Simulation summary

r2SCAN, from the optical spectrum gives Ca3Cu2Al7 [R-3m] a free-carrier plasma frequency ωp of 4.72 eV.

r2SCAN+U predicts that LaMnGaO5 [Pbam] has a shear modulus μ of 79 GPa and a modulus of elasticity of 206 GPa.

r2SCAN+rVV10 gives the (100) surface of SnSeS [P21/c] an ionization potential of 6.34 eV.

r2SCAN+D4 gives laitakarite (Bi4Se3) [R-3m] a bulk elastic modulus of 35 GPa.

optB86b-vdW predicts that Bi2Sb2Se3 [R-3m] has a net magnetization of 0.00 μB per atom.

r2SCAN meta-GGA predicts that La2SnAs [Cmcm] has a formation energy of -1.36 eV/atom.

r2SCAN meta-GGA gives Gd6C3Cl5 [C2/m] a shear modulus μ of 33 GPa and a modulus of elasticity of 82 GPa.

r2SCAN+U predicts that K2CoV2O7 [P-421m] has a MFP above which phonons contribute half of κL at 300 K from the Boltzmann transport equation with r²SCAN+U of 8.5 nm, a relative weight of four-phonon processes in the scattering of heat-conducting phonons at 300 K (r2SCAN+U Boltzmann transport) of 30.6 % and a relative increase in r²SCAN+U κph at T = 300 K with isotope scattering switched off of 0.4 %.

r2SCAN meta-GGA gives La2Pt3P [Fmmm] a shear modulus μ of 30 GPa and a modulus of elasticity of 84 GPa.

Boltzmann equation in the hybrid HSE06 predicts that GdMnO3 [Pnma] (temperature: 300) (remark: without scattering by spins) has an average κL at 300 K (HSE06, BTE) of 5.42 W/(m·K), a lowest principal lattice thermal conductivity (LTC) at 300 K from an HSE06 phonon BTE calculation of 4.36 W/(m·K) and a κL,max/κL,min at 300 K (HSE06, BTE) of 1.58.

As measured, TiO2 (P42/mnm) has a volume of 10.41 Å³/atom (diffraction). r2SCAN meta-GGA gives TiO2(B) [C2/m] an atomic volume of 11.9 A^3/atom.

r2SCAN meta-GGA predicts that the (011) Zn(IO3)2·H2O surface [P2_1/c] has a specific surface energy of 0.25 J/m2.

HSE06 hybrid DFT predicts that CdGe2O5 [P-1] has a computed direct band gap of 3.76 eV, a density ρ of 6.19 g/cm³ and a decomposition energy ΔEd (compound minus competing phases) of 12 meV atom⁻¹.

perturbation theory (r2SCAN) predicts that NaGaO2 [Pna2_1] has a high-frequency dielectric constant used as input to AMSET of 2.9.

r2SCAN+rVV10 gives Cd3ZnS4 [Pmn21] a r2SCAN-BTE phonon thermal conductivity at 300 K, maximised over all directions of 7.74 W/(m·K).

In experiments on MnFe2O4 (Fd-3m), the band gap is 1.5 eV (nanostructure, 6 nm, diffuse reflectance). r2SCAN+U predicts that spinel MnFe2O4 has a computed bandgap energy of 1.03 eV.

r2SCAN+rVV10 gives TaW3 [Immm] a density ρ of 18.77 g/cm³, a decomposition energy ΔEd (compound minus competing phases) of 5 meV atom⁻¹, a cohesive energy Ec of 8.48 eV/atom and a total DOS at the Fermi energy of 0.34 per eV per atom.

r2SCAN+U gives Mg2Mn3O8 [C2/m] a maximum magnetic moment on an individual atom of 2.63 μB, a magnetization of 0.00 T and an energy of the lowest non-ferromagnetic order relative to the ferromagnetic state of -3 meV per magnetic atom.

r2SCAN+rVV10 gives TiTa2Se4 [C2/m] a bulk elastic modulus of 99 GPa.

HSEsol predicts that K3SbSe4 [R3c] has a computed bandgap energy of 2.47 eV.

r2SCAN meta-GGA gives Sr4OF6 [P4_2/nmc] a formation energy of -3.98 eV/atom.

r2SCAN+rVV10 predicts that the (100) sulvanite-type Cu3NbTe4 surface has a specific surface energy of 0.56 J/m2.

r2SCAN meta-GGA gives Pd5GeSb [P4/mmm] an atomic volume of 16.2 A^3/atom.

r2SCAN meta-GGA gives the (010) orthorhombic NaTaO3 surface [Pnma] a specific surface energy of 1.16 J/m2.